Compound  Space group  Case  Method  Remark  Result  experiment
HfSiO$_4$  I4$_1$/amd, tetragonal  -  Boltzmann equation in r2SCAN  -  ratio of coherence conductivity κ$_c$ to total lattice thermal conductivity κ$_L$ at 300 K (BTE with the r2SCAN functional) 1.60 %; max/min LTC anisotropy at 300 K (DFT-r2SCAN + BTE) 1.15; lowest principal lattice thermal conductivity at 300 K from the phonon Boltzmann equation with r2SCAN force constants 19.34 W/m-K; average frequency-normalised phonon broadening at 300 K at the r2SCAN level 1.0 %; isotropic average of the lattice thermal conductivity at 300 K at the r2SCAN level 20.31 W/m-K  thermal conductivity 11 W/(m K) (polycrystal, 295 K)
Pd$_2$Mg  Pnma, orthorhombic  -  r2SCAN+rVV10  -  unscreened plasma frequency along a 5.05 eV; b-axis plasma energy ħω_p 3.73 eV; c-axis plasma frequency 5.09 eV; largest principal plasma frequency 5.09 eV  -
AgCuIn2Te2S2  C2  -  r2SCAN+rVV10  -  B$_0$ 57 GPa  -
TaBaRbS$_4$  Pnma, orthorhombic  -  r2SCAN+rVV10  -  magnetic moment per atom 0.00 μ_B/atom  -
antifluorite Li$_2$Te  -  -  r²SCAN  -  shear elastic modulus 20 GPa; modulus of elasticity in tension 48 GPa  -
Ni6Si2B  P-62m  -  GGA-PBEsol  -  magnetic moment per atom 0.00 μ_B/atom  -
Zn$_3$NaRbO$_4$  Cm, monoclinic  -  r²SCAN  -  B$_0$ 90 GPa  -
Zn$_4$P$_6$S$_{18}$  C2/m, monoclinic  -  derived from AMSET without the carriers' screening of phonons (r2SCAN's bands fitted to HSE06's, with spin-orbit coupling), and from the phonons' Boltzmann equation (r2SCAN+rVV10)  -  maximum p-type thermoelectric figure of merit at 900 K (κ$_L$ scaled from 300 K) 0.276  -
3R-GaSe  -  -  r2SCAN+D4  -  B$_0$ 30 GPa  GaSe (P-6m2): bulk modulus 35.5 GPa (synchrotron X-ray diffraction in a diamond anvil cell)
Ti$_2$In$_3$FeO$_{10}$  P2$_1$, monoclinic  -  r2SCAN+U, with HSE06's ε∞  -  max. k_t² 0.1 %; g$_{33}$,max 8.5 mV m/N; maximum piezoelectric energy-harvesting FOM (e$_{31}$,f)²/(ε_0ε_r) 1.1 GPa; maximum thickness-shear electromechanical coupling coefficient k² 0.3 %  -
β-Sn  I41/amd  -  the bands' velocities (r2SCAN, with PBEsol's spin-orbit correction)  -  unscreened plasma frequency (r2SCAN, spin-orbit corrected where applicable) 8.88 eV  -
Al$_2$CrTi$_3$  P$\bar{3}$m1, trigonal  -  r²SCAN  -  largest site-resolved magnetic moment 2.63 μB; magnetization 0.00 T; magnetic energy difference ΔE = E$_{other}$ − E$_{FM}$ (lowest-energy other order) -138 meV per magnetic atom  -
GdCa$_3$Te$_4$  R$\bar{3}$m, rhombohedral  (01$\bar{1}$5) surface  r²SCAN  -  work function Φ 2.60 eV  -
TlSbP$_2$S$_6$  P2$_1$, monoclinic  -  perturbation theory (r2SCAN)  -  electronic contribution to the dielectric constant as entered in AMSET 6.6  -
VTi$_2$O$_5$  C2/c, monoclinic  gap: HSE06, wavelength: 589, thickness: 30  r2SCAN+U with independent particles and HSE06's gap, where absorption reaches 1 per μm  by direct transitions alone, 0.11 eV above the indirect gap  photon energy at α = 1 × 10⁴ cm⁻¹ 1.27 eV  -
rock-salt MgS  Fm$\bar{3}$m, cubic  -  r2SCAN with independent particles and HSE06's gap  -  constringence 24.3; variation of the optical absorption onset with polarisation 0.00 eV; ion-clamped dielectric constant within the independent-particle approximation (IPA) 5.05; maximum theoretical power conversion efficiency (PCE) of a solar absorber layer 500 nm thick 0.0 %; absorption coefficient at 589 nm 0.00 per μm  electronic permittivity 5.11 (rock-salt)